First-principles data

crystal; space group; system; theory; result; expt.
RbZnBiF6; P312; -; r2SCAN0; theoretical bandgap 6.89 eV; -
AgAlSe2; P3m1; -; B3PW91; theoretical bandgap 2.08 eV; AgAlSe2 (I-42d): band gap = 2.55 eV
tetragonal cadmium silicon phosphide (CdSiP2); I-42d; biaxially strained by -1.5% in the (001) plane, cell otherwise fixed; r2SCAN; "average nearest-neighbour interatomic distance 2.309 angstrom; shortest center-to-vertex distance in the Cd coordination polyhedron 2.536 angstrom; maximum distance from Cd to its first-shell neighbors 2.536 angstrom"; -
hexagonal NaPRb2; P63/mmc; (0001) in-plane biaxial strain of +0.75%; r2SCAN; volume per atom 34.2 Å3/atom; -